Calculated properties

We ran PET-OMat-S (machine-learned potential) on SbAsTa2O8 (P1, triclinic) and found that its mean atomic volume is 14 Å³/atom.

We ran DFT (PBEsol) on Nb4CN3 (P-3m1, trigonal) (+0.5% [0001] uniaxial strain) and found that its lattice parameter a is 3.056 angstrom, its lattice constant c is 10.69 angstrom, its calculated density is 8.171 g/cm3, its mean nearest-neighbour distance is 2.183 angstrom, its shortest N nearest-neighbour distance is 2.186 angstrom and its d_max from N to its first coordination shell is 2.296 angstrom.

We ran GFN1-xTB (tight binding) on rutile (titanium(IV) oxide) (+2% [100] uniaxial strain) and found that its mean atomic volume is 9 Å³/atom. When unstrained TiO2 (P42/mnm) is measured, the volume is 10.41 Å³/atom (diffraction).

We ran GFN1-xTB (tight binding) on In6As5N (P31m, trigonal) ((0001) in-plane biaxial strain of +2.4%) and found that its mean atomic volume is 26 Å³/atom.

When ZrNbMo2 (P2/m) is calculated with SevenNet-l3i5 (machine-learned potential), the mean atomic volume is 18 Å³/atom.

When Al5InN6 (P31m, trigonal) (+3% (0001) biaxial strain, out-of-plane dimension fixed) is calculated with PBEsol+D3(BJ), the calculated band gap is 2.6 eV.

When Fe4AsPCl2 (P4mm, tetragonal) (ISPIN = 1) is calculated with r2SCAN meta-GGA (remark: doubtful: it includes the strain energy of another functional's geometry), the ΔE relative to the FM-initialized calculation is 666.8 meV per Fe atom.

When platinum diphosphide (C2/c, monoclinic) is calculated with DFT-LDA (remark: doubtful: it includes the strain energy of another functional's geometry), the formation energy is -0.6 eV/atom.

We ran DFT (PBEsol) on cadmium metastannate (C2/m, monoclinic) and found that its CBM effective mass is 0.20 m₀.

When CsRbPtCl6 (F-43m, cubic) (under an applied pressure of 1.5 GPa) is calculated with HSE06@PBE, the calculated smallest direct gap is 3.182 eV.

We ran DFT (PBE) on NbSi2CGe2 (P3m1, trigonal) and found that its average DOS within approximately ±0.2 eV of the Fermi level is 0.408 states/eV per atom.

We ran Tersoff (force field) on Ge7Si (P3m1, trigonal) ((0001) in-plane biaxial strain of +3%) and found that its mean atomic volume is 23 Å³/atom.